Simulation summary

Cs2NaNbOH5 (I4mm)
functional: r²SCAN
formation energy: -0.6 eV per atom

Ca₅CrSe₆ (C2/m, No. 12)
functional: EV93
largest spin moment on one atom: 3.700 μB

ZrZnPbAl (Pmmm, No. 47), -2.4% biaxial strain in the (001) plane, other dimensions held
functional: optB86b-vdW
remark: doubtful
mean Fermi velocity: 5.792 10⁵ m/s

Y4Ag4Se3STe4 (Pm), +3.6% shear strain between [001] and [010]
functional: MN12-SX
theoretical band gap: 2.3 eV

AuAlGeSe₄ (I4̄, No. 82)
functional: WC
formation energy: -0.4 eV per atom

Tl₂VSCl₅ (I4mm, No. 107), +3% biaxial strain in the (001) plane, other dimensions held
functional: GGA-PBEsol
theoretical band gap: 0.6 eV

C₂H₁₂Ga₂N₂ (P2₁/c, No. 14), at 0.5 GPa
functional: HSE06+BSE
binding energy of the lowest direct exciton: 1.175 eV
energy of the lowest bright exciton: 5.005 eV
refractive index at 589 nm with excitons: 1.840

TaGe2 (Pnma), +1.5% uniaxial strain along [100]
functional: r²SCAN
longest distance from Ta to its first shell of neighbours: 2.906 Å
mean transverse strain: -0.380 %

CsY5S8 (C2/m), on the lattice of CsIn5S8
functional: r²SCAN
theoretical band gap: 2.3 eV

NiAs-type CrS, on the lattice of NbS
functional: GGA-PBEsol
theoretical band gap: 0.0 eV

RhMnNi₂Se₈ (C2/m, No. 12), at 4 GPa
functional: vdW-DF2
remark: not the ground state
density of states within about 0.4 eV of the Fermi level: 0.457 states/eV per atom
spin polarisation near the Fermi level: -15.94 %
largest spin moment on one atom: 2.557 μB

SrTa4O11 (P6322), at 8 GPa
functional: PET-OMat-S (machine-learned potential)
volume: 13 Å³ per atom
expt.: SrTa4O11 (P6322) at ambient pressure: volume = 13.05 Å³/atom (295 K, diffraction)

ordered Zr₀.₅Ti₁.₅Si (Fmm2, No. 42)
functional: HSE
density of states within about 0.2 eV of the Fermi level: 0.299 states/eV per atom

MgHgCdS₃ (P3m1, No. 156), on the lattice of MgHgZnS3
functional: GW (G0W0@PBE)
theoretical band gap: 1.6 eV

In3Ga3PSb5 (Pmm2), -2.4% biaxial strain in the (001) plane
functional: r²SCAN
density of states within about 0.4 eV of the Fermi level: 0.344 states/eV per atom
energy relative to the unstrained cell: -6.847 meV/atom
mean in-plane stress, positive in tension: -0.125 GPa

Hf₂TaNiSi₄ (Pmm2, No. 25)
functional: PET-OMat-S (machine-learned potential)
formation energy: -0.4 eV per atom

TiPdGe (Pnma, No. 62), at 5 GPa
functional: vdW-DF-C09
density of states within about 0.4 eV of the Fermi level: 0.450 states/eV per atom

In₃Al₂PSb₄ (Cm, No. 8)
functional: DD-RSH-CAM
theoretical smallest direct gap: 0.781 eV

Cr₄MgGa (P4/nmm, No. 129)
functional: r²SCAN
remark: not the ground state; doubtful
formation energy: 0.2 eV per atom

15R-ZnS (R3m, No. 160)
functional: r²SCAN
theoretical smallest direct gap: 2.732 eV
expt.: ZnS (sphalerite, F-43m): band gap = 3.6 eV

HfVSe₂Te₂ (P3̄m1, No. 164)
functional: rev-vdW-DF2
remark: doubtful
density of states within about 0.2 eV of the Fermi level: 0.608 states/eV per atom

ordered HgSe₀.₇₅S₀.₂₅ (P1̄, No. 2)
functional: HSE06+D3(BJ)
remark: doubtful: the cells may differ in a second way, such as a distortion that only some of them made, so their differences needn't come from the stated change
reflectance at 589 nm: 25.65 %

AlB2-type TaB₂, +3.6% uniaxial strain along [11-20]
functional: PET-MAD-S 1.6 (machine-learned potential)
volume: 9 Å³ per atom
expt.: unstrained TaB2 (P6/mmm): volume = 8.81 Å³/atom (diffraction)

ZnIn₂GeAs₄ (I4̄2m, No. 121)
functional: r²SCAN
volume: 25 Å³ per atom